Computed values

| Crystal | Space group | System | Functional | Volume per atom [Å³/atom] | lab value |
|---|---|---|---|---|---|
| ZnCdTe2 | P-4m2 | - | mBEEF | 31.8 | - |
| Al4NbZr | F-43m | - | r2SCAN-L | 16.5 | - |
| BiPSc2 | P63/mmc | at 1.5 GPa | LAK | 22.9 | - |
| SrCdAl4 | Cmmm | - | HISS | 22.4 | - |
| Al4As4InN | R3m | - | PBEsol | 21.1 | - |
| Nb2Ru | P-3m1 | - | r2SCAN | 16.4 | - |
| CaCl2 (calcium dichloride) | P-3m1 | - | r2SCAN+D3(BJ) | 27.5 | CaCl2 (Pnnm): volume 28.09 Å³/atom (diffraction) |
| Cu2GeSSe2 | Cmc21 | - | r2SCAN | 20.4 | - |
| HgSe | R3m | - | Stillinger-Weber (force field) | 28.2 | HgSe (F-43m): volume 28.07 Å³/atom (diffraction) |
| Ca2HgPb | Fm-3m | - | HISS+SOC | 28.7 | - |
| Ti3ZnC | P63/mmc | - | r2SCAN | 14.0 | - |
| AsBiSeZn | R3m | - | r2SCAN | 29.7 | - |